DFT results

With HSE06, we obtain for Sb substituting for Nb (site 2 of 2) in Nb3SnS6 (P6322) (1 in 12) an electronic density of states near the Fermi level (within about 0.4 eV) of 0.244 states/eV per atom.
With HSE06, we obtain for BaAg2BSe4 (I-42m, tetragonal) (remark: doubtful: it includes the strain energy of another functional's geometry) a formation energy of -0.70 eV atom⁻¹.
With TM, we obtain for a neutral vacant Rb site in rubidium uranate (Rb2UO4) (I4/mmm, tetragonal) (35-atom cell) (remark: doubtful: the moment doesn't fit the electron count, so bands are partly filled on this k-mesh) a net magnetic moment of the simulation cell (spin only) of 0.633 Bohr magnetons and a largest local magnetic moment (spin contribution) of 0.029 Bohr magnetons.
Calculations on a neutral vacant Mn site (next to 6 Co and 6 Ni) in Mn3Co4Ni5 (Amm2, orthorhombic) (24-atom cell, from the pure elements) with PET-OMat-S (machine-learned potential) yield a ΔEf of 2.04 eV.
With GGA-PBEsol, we obtain for Zr2Ni2Sb (P4/mbm) (remark: without LO-TO splitting) a highest Γ-point phonon frequency of 268 cm^-1.
Calculations on a sheet of ScBiTe3 (R3m) (1 layer) with r2SCAN+D3(BJ) yield a formation energy of -0.76 eV atom⁻¹.
Calculations on Sb replacing Ta in L12 TaCo3 (Pm-3m, cubic) (25% Sb) with HSE12s yield an electronic density of states near the Fermi level (within about 0.4 eV) of 0.327 states/eV per atom.
With r2SCAN+SOC, we obtain for a neutral vacant Sn site in Zr2InSn (P4/mmm, tetragonal) (32-atom cell, from the pure elements) a ΔEf of 2.38 eV.
Calculations on a (001)-oriented ZrPtPd2 surface (Cmcm, orthorhombic) (6.9 Å film) with SOGGA yield an electronic density of states near the Fermi level (within about 0.2 eV) of 0.451 states/eV per atom.
With r²SCAN, we obtain for the neutral Se self-interstitial in Y5SiSe5 (P-1, triclinic) (33-atom cell, from the pure elements) a ΔEf of 0.66 eV.
With PET-OMat-S (machine-learned potential), we obtain for the (110) surface of MgHfNiZn (F-43m) (8.9 Å film) a specific surface energy of 1.37 J/m2.
Calculations on inverse trirutile WV2O6 with GGA-PBEsol yield an electronic density of states near the Fermi level (within about 0.4 eV) of 0.567 states/eV per atom, a spin polarization ratio near the Fermi energy of 44.12 % and a largest local magnetic moment (spin contribution) of 1.254 Bohr magnetons. As measured, it has an ordered moment of 0.9 μB (for V, neutron powder diffraction).
Calculations on a (110)-oriented Zr4CoPt surface (P4/mcc, tetragonal) (9.1 Å film) with GGA-PBEsol yield an electronic density of states near the Fermi level (within about 0.2 eV) of 1.112 states/eV per atom.
Calculations on MoNiSi (Pnma, orthorhombic) with GGA-PBEsol yield a formation energy of -0.55 eV atom⁻¹.
Calculations on La8PdSn2 (C2/m, monoclinic) with PET-OMat-S (machine-learned potential) yield a Hill-averaged shear modulus GH of 12.48 GPa, an aggregate Young's modulus Y (VRH) of 33.68 GPa, a ν_VRH of 0.350, a longitudinal sound velocity vl (polycrystalline) of 2.824 km/s, a transverse sound velocity vt of the polycrystalline aggregate of 1.357 km/s and a ΘD (elastic) of 142.5 K.
Calculations on the (001) surface of OsAl2 (I4/mmm) (16.6 Å film) with HSE06 (remark: doubtful) yield a workfunction of 2.82 eV.
Calculations on a neutral Pd vacancy (next to 6 Au, 2 In and 4 Pd) in Pd6Au5In (Immm) (36-atom cell) with r²SCAN yield an electronic density of states near the Fermi level (within about 0.4 eV) of 0.418 states/eV per atom.
Calculations on a neutral Ge vacancy (4-fold site) in GeS (Amm2) (24-atom cell) with HSE06 yield an electronic density of states near the Fermi level (within about 0.4 eV) of 0.186 states/eV per atom.
With r²SCAN, we obtain for La4In2O (I4/mmm, tetragonal) a lattice parameter along the a axis of 4.928 Å, a lattice parameter c of 17.46 Å, a mass per unit volume of 6.276 g/cm^3, an avg. NN distance rNN of 2.866 Å and a minimum atomic pair distance r_min of 2.464 Å.
With r2SCAN+rVV10, we obtain for Zn substituting for Mg in Rb2MgMnF6 (P4/mmm) (1 in 4) (remark: not the ground state) a ΔE_sub of 3.64 eV.
With r²SCAN, we obtain for the neutral Ba self-interstitial in Ba6SSe3Te2 (C2/m, monoclinic) (36-atom cell) a max. displacement of host atoms of 0.725 Å.
With HSE06, we obtain for the (100) surface of Pd3Au3Cu2 (Immm) (3.9 Å film) a workfunction of 4.93 eV.
With SevenNet-l3i5 (machine-learned potential), we obtain for TiNbAu8 (P4/m, tetragonal) a transverse sound velocity vt of the polycrystalline aggregate of 1.038 km/s and a ΘD (elastic) of 135.0 K.
Calculations on Sc5ZrIn4 (P4/mmm, tetragonal) with r²SCAN yield a formation energy of -0.45 eV atom⁻¹.
Calculations on a (010)-oriented Sc2S2Te surface (Immm, orthorhombic) (12.6 Å film) with r²SCAN yield a specific surface energy of 0.42 J/m2.
With r²SCAN, we obtain for Sn6PbGeSi4 (C222, orthorhombic) a volume per atom of 29.1 Å3/atom.
Calculations on ordered In0.2Ga0.8P0.2As0.8 (Imm2, orthorhombic) with GGA-PBEsol yield a theoretical minimum direct band gap of 0.350 eV.
Calculations on Cu replacing Ag in Mg3Ag2Ga9 (C2/m, monoclinic) (1 in 4) with r2SCAN+SOC yield an electronic density of states near the Fermi level (within about 0.4 eV) of 0.262 states/eV per atom.
With LDA, we obtain for the (110) surface of NbAu4Ag (P4/mmm) (4.1 Å film) (remark: doubtful) an electronic density of states near the Fermi level (within about 0.2 eV) of 0.456 states/eV per atom.
Calculations on a (10-10)-oriented ZnRhF6 surface (R-3, rhombohedral) (5.8 Å film) with GGA-PBEsol yield a magnetization M of 0.12 Bohr magnetons per atom.
With HSE06, we obtain for a (10-10)-oriented slab of Y3Rh2Au3 (about 12 Å thick (on the ordered crystal's own axes), with Ru for the outermost Rh) a workfunction of 3.46 eV.
With r²SCAN, we obtain for Zn substituting for Cu (site 1 of 2) in MnPtCu2 (I-4m2) (1 in 16) an electronic density of states near the Fermi level (within about 0.4 eV) of 0.314 states/eV per atom, a spin polarization ratio near the Fermi energy of 2.86 %, a net magnetic moment of the simulation cell (spin only) of 0.161 Bohr magnetons and a largest local magnetic moment (spin contribution) of 4.055 Bohr magnetons.